{"formula": "Cu₃NiCo", "case": "slab model of the (112̄0) surface, ~7 Å thick, outermost Co replaced by Ru", "xc": "BLYP", "magnetic moment per atom [μ_B/atom]": 0.29}
{"formula": "PtMnGe", "sg": "P6̄m2", "expt.": "PtMnGe (P-62c): saturation moment per atom = 1.1 μB (powder, 1.8 K, SQUID magnetometry)", "xc": "MS-B86bl", "magnetic moment per atom [μ_B/atom]": 1.26}
{"formula": "Gd2OS2", "sg": "P21/c", "xc": "r2SCAN", "magnetic moment per atom [μ_B/atom]": 2.80}
{"formula": "Sr2NiO3Cl", "sg": "P4/nmm", "case": "(100) surface, 3.8 Å film", "xc": "r2SCAN+rVV10", "magnetic moment per atom [μ_B/atom]": 0.15}
{"formula": "Mn₄CrNb₅", "sg": "P4/mmm", "case": "(110) face, 8.6 Å thin film", "xc": "HSE06", "magnetic moment per atom [μ_B/atom]": 0.70}
{"formula": "CuNi", "sg": "C2/m", "case": "(001) face, 12.7 Å thin film", "xc": "PBEsol", "magnetic moment per atom [μ_B/atom]": 0.06}
{"formula": "CoPtPdNi", "sg": "I-4m2", "xc": "PBEsol+SOC", "magnetic moment per atom [μ_B/atom]": 0.78}
{"formula": "Co2Pt2Cu", "sg": "Imm2", "case": "(010) surface, 3.6 Å film", "xc": "PBEsol", "magnetic moment per atom [μ_B/atom]": 0.91}
{"formula": "Rh3NiGa2", "sg": "P4/mmm", "xc": "r2SCAN+rVV10", "magnetic moment per atom [μ_B/atom]": 0.31}
{"formula": "VLaN₂", "sg": "P3₁21", "case": "(101̄0) face, 16.0 Å thin film", "xc": "PBEsol", "magnetic moment per atom [μ_B/atom]": 0.14}
{"formula": "Fe₅B₂", "sg": "Cmmm", "case": "(100) face, 7.2 Å thin film", "xc": "PBEsol", "magnetic moment per atom [μ_B/atom]": 1.48}
{"formula": "Mn6SiGeC2", "sg": "I-42m", "xc": "BEEF-vdW", "remark": "doubtful", "magnetic moment per atom [μ_B/atom]": 0.18}